Calculated properties

GGA-PBEsol run on ordered NiAl₁.₅In₀.₅ (space group No. 224) (remark: doubtful) finished: electronic density of states near the Fermi level (within about 0.4 eV) = 0.397 states/eV per atom
GGA-PBEsol run on CsLi₂P (space group No. 166) (remark: without LO-TO splitting) finished: highest Γ-point phonon frequency = 457 cm⁻¹
EAM (force field) run on MgTiPtCu (space group No. 216) finished: min. optical phonon freq. at Γ (imag. as negative) = 130.1 cm⁻¹
PET-OMat-S (machine-learned potential) run on ZrTiRh (space group P4/nmm) finished: K0 = 142 GPa
LDA run on Ba₂Pb₂P₂O (space group No. 139) finished: electronic density of states near the Fermi level (within about 0.2 eV) = 0.165 states/eV per atom
LDA+U run on Cu₃PSe₄ (space group No. 121) finished: calculated lowest direct bandgap = 0.703 eV [observed: Cu3PSe4 (Pmn21): optical gap 1.4 eV (at room temperature, by diffuse reflectance, on a powder)]
r²SCAN run on ordered Sn₀.₁Si₀.₉ (space group No. 82), keeping the GeSi₉ lattice finished: mean nearest-neighbour (NN) spacing = 2.342 Å, mean bond length between the Sn site and its 4 nearest neighbours = 2.535 Å
r²SCAN run on Mg₂Ga (space group No. 129), keeping the Mg₂Si lattice finished: bulk resistivity at room temperature = 11.0 micro-ohm cm
MACE-MPA-0 (machine-learned potential) run on AgAlGeS₄ (space group No. 82) finished: E_form = -0.57 eV/atom
PBEsol+SOC run on MnCo2Sn (space group Fm-3m) finished: total magnetic moment per atom = 1.26 μ_B/atom [observed: saturation moment per atom 1.24 μB (low temperature compared to Tc, SQUID magnetometry)]
r²SCAN run on ordered In₀.₅Ga₀.₅N (space group No. 166), ε_biax = +0.8% in the (101̄0) plane finished: strain along the (101̄0) plane normal = -0.608 %
r²SCAN run on Mg4SSe3 (space group I-42m) finished: static dielectric constant ε0 = 6.6